Calculated properties

Crystal & Symmetry & Case & Theory & Remark & Volume per atom [Å³ per atom] & experiment \\
\hline
Nb$_5$IrGa$_2$ & I4/mmm & - & DFT (r2SCAN) & - & 16.7 & - \\
Cs6OTe2 & P-3m1 & at 0.5 GPa & rev-vdW-DF2 & - & 40.1 & - \\
digallium tritelluride & Fmm2 & - & rev-vdW-DF2 & - & 28.3 & - \\
Cr2B & I4/mcm & at 4.5 GPa & hybrid DFT (HSE06) & - & 8.9 & Cr2B (I4/mcm) at ambient pressure: volume = 9.67 Å³/atom (diffraction) \\
tetragonal rutile stannic oxide & - & - & DFT-PBEsol & - & 12.2 & volume = 11.91 Å³/atom (diffraction) \\
Fr2NiF6 & Fm-3m & +0.75% biaxial strain in the (001) plane & PET-MAD-S 1.6 (machine-learned potential) & - & 20.1 & - \\
Hf3Zr3PdSb2 & P-62m & +3% biaxial strain in the (0001) plane & OFR2 & - & 21.8 & - \\
PbCd$_4$S$_3$Se$_2$ & I4mm & - & DFT (r2SCAN) & - & 22.9 & - \\
Fe$_4$CoAs$_4$ & I4/m & - & DFT-PBEsol & - & 13.2 & - \\
Mn4Co3Pd & P4/mmm & - & DFT (LDA) & doubtful: it relaxed to a cell whose proportions differ from the given one's by over 8% & 11.3 & - \\
NbCu$_3$Al & Cmcm & - & DFT-PBEsol & - & 13.3 & - \\
Pd & Fm-3m & - & DFT (r2SCAN) & - & 15.0 & volume = 14.71 Å³/atom (diffraction) \\
ordered Cs$_2$Rb$_{0.5}$K$_{0.5}$As & P-6m2 & - & PET-MAD-S 1.6 (machine-learned potential) & - & 45.3 & - \\
NiFe$_3$O$_6$ & Cmmm & under uniaxial strain of -1.5% in the [001] direction & hybrid DFT (HSE06) & - & 10.3 & - \\
Cu2ZnSiSe4 & Pmn21 & at 0.5 GPa & MACE-MPA-0 (machine-learned potential) & - & 21.7 & - \\
CoRu$_5$Sn$_6$ & C2/m & biaxial ε$_∥$ = -1.2%, (001) plane & DFT-PBEsol & - & 18.7 & - \\
MoAu$_4$ & C2/m & - & EAM (force field) & - & 17.2 & - \\
SnGeCSi$_5$ & P222 & under uniaxial strain of -3% in the [001] direction & PET-MAD-S 1.6 (machine-learned potential) & - & 18.7 & - \\
Mg2Sc2Pt3 & R-3m & - & PET-OMat-S (machine-learned potential) & - & 18.9 & - \\
Sn$_3$CdO$_4$ & R-3m & - & SevenNet-0 (machine-learned potential) & - & 15.8 & - \\
C$_6$H$_{12}$Cl$_2$HgN$_4$S$_3$ & P-1 & - & r2SCAN+D3(BJ) & - & 11.9 & - \\
Fe3PtNi12 & P4/mmm & - & DFT (r2SCAN) & - & 11.1 & - \\
Hf$_6$MoCu & Pmmm & - & HISS & - & 20.4 & - \\
IrAgCu2Al4 & P3m1 & - & DFT-PBEsol & - & 14.8 & - \\